Ga3AlAs4 (Amm2), Ge substituting for As (next to 4 Ga), 12.5% Ge / PBEsol / calculated widest band gap in the vicinity of the Fermi level 0.373 eV / calculated highest occupied to lowest unoccupied eigenvalue gap 0.000 eV [observed: Ga0.75Al0.25As (alloy, F-43m): band gap = 1.81 eV (film, 300 K, direct, reflectivity)]
YBi2SbS6 (Cm) / LDA / calculated widest band gap in the vicinity of the Fermi level 0.847 eV / calculated highest occupied to lowest unoccupied eigenvalue gap 0.847 eV
Ti3ZrSO7 (Cm) / PBEsol / average electron effective mass 1.65 m_e
HgNi2Si (P4/mmm) / SevenNet-l3i5 (machine-learned potential) / cell volume per atom 13.5 Å3/atom
ordered NiGe0.5Si0.5 (P21/m), neutral Vac_{Ni} (site 1 of 2), relative to the pure elements, supercell of 32 atoms / PET-OMat-S (machine-learned potential) / E_form 1.62 eV
cobalt disilicide, slab cut parallel to the (110) plane, around 10 angstroms thick, outermost cobalt swapped out for tungsten / PBEsol / average nearest-neighbor distance 2.304 Å / thickness excluding van der Waals radii 7.899 Å / substituent–host nearest-neighbor distance in the film 2.380 Å
B2AsN (Cm) / GFN1-xTB (tight binding) / calculated band gap 3.16 eV
Cu3AgCo (Imm2) / PBE / lattice parameter a 2.643 Å / lattice constant b 3.641 Å / cell parameter along the c axis 13.46 Å / calculated density 9.167 g/cm^3 / average nearest-neighbor distance 2.537 Å / shortest interatomic contact 2.489 Å
NiPtGeSi (P4mm), (110) face, 4.7 Å thick film / PBE (remark: doubtful: it includes the strain energy of another functional's geometry) / surface energy per unit area 0.54 J/m^2
Ga2AlSb3 (C2221), Mg substituting for Ga (site 1 of 2), 25% Mg / PBEsol / calculated widest band gap in the vicinity of the Fermi level 0.338 eV / calculated highest occupied to lowest unoccupied eigenvalue gap 0.000 eV
GeSnSSe (R3m), (11-20) surface, 8.0 Å film / LDA (remark: doubtful: it includes the strain energy of another functional's geometry) / surface energy per unit area 0.46 J/m^2
ZnMgPI (P3m1), (11-20) face, 4.3 Å thick film / HSE06 / EA 2.96 eV
ordered In0.5Ga0.5S0.5Se0.5, Zn_{Ga} in a sheet, 1 of 9 replaced / PBEsol+D3 (remark: doubtful: a missing or small moment may come from starting with too little spin, or none) / WF 5.55 eV
HfSnW2O10 (Cm) / PBE / mean Sn–neighbor distance (5 nearest neighbors) 2.045 Å / mean Hf–neighbor distance (5 nearest neighbors) 2.074 Å
ordered In0.25Ga0.75Te0.25Se0.75 (P3m1), Br_{Se} (site 3 of 3), 1 of 12 replaced / LDA (remark: doubtful) / M_tot per cell 0.000 μB / highest spin moment of any atom 0.000 μB
Ti2ZrPb3O9 (Cm), F_{O} (site 3 of 6), 1 of 18 replaced / RPBE (remark: doubtful: it includes the strain energy of another functional's geometry) / energy of substitution -0.24 eV
Cu4Ni (C2/m), (001) face, 10.9 Å thick film / PBE / surface energy per unit area 1.52 J/m^2
fluorite-type lead fluoride, (111) face, 3.5 Å thick film / LDA / ionization potential 7.25 eV
rock salt nickel oxide / PBEsol / cell volume per atom 8.6 Å3/atom [observed: volume = 9.11 Å³/atom (diffraction)]
ordered Ga0.75Al0.25As0.5P0.5 (P1), Ge_{Ga} (site 3 of 3), 1 of 12 replaced / r2SCAN / energy of substitution 1.95 eV
HfSSe (P21/m), isolated sheet, thickness 1 layer / WC / ionization potential 5.81 eV
GST (Cm) / r2SCAN / cell volume per atom 31.8 Å3/atom
AlGaInN3 (P21) / rev-vdW-DF2 / hole effective mass mh* harmonically averaged over directions 0.506 m_e
ordered KCl0.5Br0.5 (R-3m), Se_{Cl}, 25% Se substitution / revPBE+D3 / calculated widest band gap in the vicinity of the Fermi level 3.363 eV / calculated highest occupied to lowest unoccupied eigenvalue gap 0.127 eV